Computed values

Within LDA, zinc-blende gallium phosphide is found to have a cell length a of 5.396 Å, a mass per unit volume of 4.257 g/cc and an average nearest-neighbor distance of 2.337 Å. Experiment gives it a = 5.451 Å (zincblende, 300 K) and a density of 4.13 g/cm³ (theoretical density).

hexagonal scandium manganese silicide ScMnSi (space group P$\bar{6}$2m, no. 189) (spins ferromagnetic) was studied in GGA-PBEsol, where its cell length a equals 6.463 Å, its unit cell dimension c equals 3.754 Å, its mass per unit volume equals 4.695 g/cc and its average nearest-neighbor distance equals 2.529 Å. When ScMnSi (Fe2P type, P-62m) is measured, a = 6.551, c = 3.861 Å (X-ray diffraction) and the density is 4.44 g/cm³ (X-ray density, X-ray diffraction).

hexagonal zirconium iron telluride Zr$_6$FeTe$_2$ (space group P$\bar{6}$2m, no. 189) was studied in GGA-PBEsol, where its cell length a equals 7.726 Å, its unit cell dimension c equals 3.552 Å, its mass per unit volume equals 7.762 g/cc and its average nearest-neighbor distance equals 2.778 Å. When it is measured, a = 7.752, c = 3.626 Å (single crystal, single-crystal diffraction).

tetragonal niobium phosphide (NbP) (space group I4$_1$md, no. 109) (+3% biaxial strain in the (001) plane) was studied in GGA-PBE, where its cell length a equals 3.442 Å, its unit cell dimension c equals 11.14 Å, its mass per unit volume equals 6.232 g/cc, its average nearest-neighbor distance equals 2.556 Å, its shortest P–neighbor distance in the first coordination shell equals 2.556 Å and its longest center-to-vertex distance in the P coordination polyhedron equals 2.594 Å. In the lab, unstrained NbP (NbP type, room-temperature phase, I41md) shows a = 3.325, c = 11.38 Å. In the lab, unstrained NbP (tetragonal, I41md) shows a density of 6.5 g/cm³ (298 K).

Within GGA-PBE, monoclinic Pt$_2$Ni$_6$GeSi$_7$ (space group Pm, no. 6) is found to have a cell length a of 5.319 Å, a unit-cell edge length b of 3.433 Å, a unit cell dimension c of 11.59 Å, a mass per unit volume of 7.938 g/cc, an average nearest-neighbor distance of 2.327 Å and an angle between the a and c axes of the conventional cell of 90.28 degrees.

trigonal VPt$_2$Se$_4$Te$_2$ (space group P$\bar{3}$m1, no. 164) was studied in PBE+D3(BJ), where its cell length a equals 3.810 Å, its unit cell dimension c equals 15.47 Å, its mass per unit volume equals 8.642 g/cc, its average nearest-neighbor distance equals 2.581 Å, its shortest Se–neighbor distance in the first coordination shell equals 2.567 Å and its longest center-to-vertex distance in the Se coordination polyhedron equals 2.574 Å.

Within GGA-PBE, Sr2ZrTiS6 (space group P-3m1) is found to have a cell length a of 6.708 Å, a unit cell dimension c of 6.101 Å, a mass per unit volume of 3.539 g/cc and an average nearest-neighbor distance of 2.599 Å.

Within GGA-PBEsol, orthorhombic cobalt nickel silicide CoNi$_2$Si$_6$ (space group Immm, no. 71) (+2.25% biaxial strain in the (001) plane) is found to have a cell length a of 3.864 Å, a unit-cell edge length b of 5.470 Å, a unit cell dimension c of 11.15 Å, a mass per unit volume of 4.859 g/cc, an average nearest-neighbor distance of 2.316 Å and a shortest Si–neighbor distance in the first coordination shell of 2.303 Å.

Within r²SCAN, tetragonal barium lead niobium oxide BaPbNb$_2$O$_6$ (space group P4/mmm, no. 123) (at 10 GPa) is found to have a cell length a of 4.013 Å, a unit cell dimension c of 8.034 Å, a mass per unit volume of 8.039 g/cc, an average nearest-neighbor distance of 2.171 Å and an avg. NN distance at the Pb site (12 neighbors) of 2.830 Å.

Within GGA-PBE, orthorhombic titanium bismuth oxide Ti$_8$BiO$_7$ (space group Cmmm, no. 65) (+2.4% biaxial strain in the (001) plane) is found to have a cell length a of 8.041 Å, a unit-cell edge length b of 17.33 Å, a unit cell dimension c of 2.982 Å, a mass per unit volume of 5.627 g/cc, an average nearest-neighbor distance of 2.091 Å and a shortest Ti–neighbor distance in the first coordination shell of 2.005 Å.

monoclinic cesium hafnium sulfide Cs$_2$HfS$_3$ (space group P2$_1$/m, no. 11) (-2.25% uniaxial strain along [001]) was studied in GGA-PBEsol, where its cell length a equals 8.319 Å, its unit-cell edge length b equals 3.873 Å, its unit cell dimension c equals 10.57 Å, its mass per unit volume equals 5.307 g/cc, its average nearest-neighbor distance equals 2.752 Å and its shortest Hf–neighbor distance in the first coordination shell equals 2.385 Å.

Within GGA-PBEsol, AlBN2 (space group P3m1) (at 2 GPa) is found to have a cell length a of 2.843 Å, a unit cell dimension c of 4.660 Å, a mass per unit volume of 3.350 g/cc, an average nearest-neighbor distance of 1.638 Å, a shortest N–neighbor distance in the first coordination shell of 1.515 Å and a longest center-to-vertex distance in the N coordination polyhedron of 1.886 Å.